Calculated properties

Task: estimate the PBEsol+D3 result for ordered CdS0.5Se0.5 (space group P-6m2, No. 187).
Answer: theoretical band-gap energy 0.21 eV

Q: What does LDA give for Sr2MgWO6 (space group I4/m)?
A: The theoretical band-gap energy is 2.87 eV.
Experiment gives it an optical gap of 3.6 eV (onset of absorption, approximate).

Task: estimate the PBE0 result for PbTiO3 (lead titanium oxide) (space group Amm2, No. 38).
Answer: theoretical band-gap energy 4.09 eV

Q: What does PBE+D3(BJ) give for Pt4SSe3Te4 (space group P3m1) (-1% uniaxial strain along [0001])?
A: The theoretical band-gap energy is 0.00 eV.

Q: What does HSE06@PBE give for Zn2SnO4 (zinc orthostannate) (space group Pbam, No. 55) (+1% biaxial strain parallel to (001), zero out-of-plane strain)?
A: The theoretical band-gap energy is 2.88 eV.

Task: estimate the r2SCAN+D3(BJ) result for SiPCl (space group P1) (-0.8% uniaxial strain along [001]).
Answer: theoretical band-gap energy 0.92 eV

Task: estimate the HSE06@PBE result for GaAlSb2 (space group P3m1) (at 20 GPa).
Answer: theoretical band-gap energy 0.96 eV

Q: What does PBE give for ordered PtS0.5Se0.5 (space group P-6m2, No. 187)?
A: The theoretical band-gap energy is 0.00 eV.

Q: What does HSEsol give for Ba2HfPbO6 (space group P4/mmm, No. 123)?
A: The theoretical band-gap energy is 2.48 eV.

Task: estimate the revPBE result for Y2O2Te (space group I4/mmm) (+2% biaxial strain in the (001) plane).
Answer: theoretical band-gap energy 1.10 eV

Task: estimate the revPBE result for Ti4NbN5 (space group R-3m) (+1.5% uniaxial strain along [11-20]).
Answer: theoretical band-gap energy 0.00 eV

Q: What does HSE06 give for Hf2ZrTiO8 (space group P-42m, No. 111) ((001) plane strained biaxially by +1.5%)?
A: The theoretical band-gap energy is 5.12 eV.

Task: estimate the PBE result for gamma-tin(IV) nitride (+1.8% shear, axes [110] and [001]).
Answer: theoretical band-gap energy 0.19 eV
Experimentally, unstrained Sn3N4 (γ, spinel, Fd-3m) has a band gap of 1.6 eV (direct, approximate).

Q: What does optB88-vdW give for Cu6AlGe (space group Pmm2, No. 25)?
A: The theoretical band-gap energy is 0.00 eV.

Q: What does HSE06 give for ordered Cd0.5Zn0.5As2 (space group F222, No. 22)?
A: The theoretical band-gap energy is 0.91 eV.

Task: estimate the LDA result for ZrO2 (space group Pbcn).
Answer: theoretical band-gap energy 4.15 eV
Measurements on ZrO2 (phase not stated) find a band gap of 5.8 eV (indirect).

Q: What does LDA give for clinopyroxene magnesium metagermanate (space group C2/c, No. 15)?
A: The theoretical band-gap energy is 2.52 eV.
In the lab, MgGeO3 (Pbca) shows an optical gap of 5.68 eV (polycrystal, 295 K, diffuse reflectance).

Task: estimate the r²SCAN result for Ag12Sn3Sb (space group Pmm2, No. 25) (-4.5% uniaxial strain parallel to [100]).
Answer: theoretical band-gap energy 0.00 eV

Task: estimate the HSE06@PBE result for low-cristobalite AlPO4 (space group C2221).
Answer: theoretical band-gap energy 7.49 eV
Experiment gives AlPO4 (phase not stated) an optical gap of 8.1 eV.

Q: What does GLLB-SC give for a sheet of PtSSe?
A: The theoretical band-gap energy is 2.36 eV.

Task: estimate the HSE06@PBE result for orthorhombic dicalcium silicide (space group Pnma, No. 62).
Answer: theoretical band-gap energy 0.68 eV
In the lab, Ca2Si (Pnma) shows a band gap of 0.9 eV (298 K, from conductivity slope or optical absorption edge, not stated which).

Task: estimate the PBEsol result for InGaAsSb (space group P3m1, No. 156) (keeping the InGaPSb lattice).
Answer: theoretical band-gap energy 0.00 eV

Q: What does optB88-vdW give for TiO2 (titania) (space group P42/nmc, No. 137)?
A: The theoretical band-gap energy is 2.44 eV.
Experimentally, TiO2 (TiO2(B)) has a band gap of 3.0 eV (n-type).

Task: estimate the HSE06@PBE result for SnWO5 (space group Pm, No. 6).
Answer: theoretical band-gap energy 2.13 eV

Q: What does HSE06@PBE give for kyawthuite (BiSbO4) (space group C2/c) (+1% biaxial strain in the (001) plane) (remark: doubtful: the k-points may have missed a band edge, or a crossing of bands)?
A: The theoretical band-gap energy is 4.12 eV.

Task: estimate the LDA result for fluorite-type Al2Cu ((001) plane strained biaxially by -3%).
Answer: theoretical band-gap energy 0.00 eV
In the lab, unstrained Al2Cu (Al2Cu type, I4/mcm) shows a band gap of 0 eV (a metal, no gap).

Task: estimate the PBE result for HgZnSeTe (space group R3m, No. 160) (+1% uniaxial strain parallel to [11-20]).
Answer: theoretical band-gap energy 0.00 eV

Q: What does HSE06 give for a sheet of TiSn2Se6 (+3% uniaxial strain along a shortest lattice vector, other dimensions held)?
A: The theoretical band-gap energy is 0.77 eV.

Task: estimate the LDA result for wurtzite GaN (space group P63mc).
Answer: theoretical band-gap energy 2.11 eV
Experiment gives it a band gap of 3.4 eV (2H).

Q: What does GW (G0W0@PBE) give for BaLaGaO4 (space group I4mm, No. 107)?
A: The theoretical band-gap energy is 4.87 eV.

Q: What does PBEsol give for gallium antimonide-I (under an applied pressure of 4 GPa)?
A: The theoretical band-gap energy is 0.49 eV.
Measurements on GaSb (zincblende, F-43m) at ambient pressure find a band gap of 0.73 eV (300 K).

Q: What does MS2 give for InAg3Li4S4 (space group P-43m, No. 215)?
A: The theoretical band-gap energy is 1.10 eV.